SnSi3C2Ge2 (space group P3m1), neutral vacancy on the carbon sublattice (VC) (next to 3 Si and 1 Sn), supercell size: 32 atoms, reference: pure elements; r2SCAN; formation energy: 0.24 eV
CaMgScIn (space group F-43m), Zr substituting for Sc, 1 in 8; SOGGA; density of states within about 0.4 eV of the Fermi level: 0.716 states/eV per atom
Ta2MnRu (space group P4/mmm), (110) surface, 8.7 Å film; LDA (VWN) (remark: doubtful: it includes the strain energy of another functional's geometry); surface energy: 2.83 J/m²
tetradymite-type Sb2SeTe2, substitutional Lu impurity at the Sb site, 1 out of 14; HSE06+D3 (remark: doubtful); calculated widest gap near the Fermi level: 0.757 eV; calculated gap between filled and empty levels: 0.757 eV [lab value: undoped Sb2SeTe2 (R-3m): band gap = 0.34 eV (296 K, optical transmission)]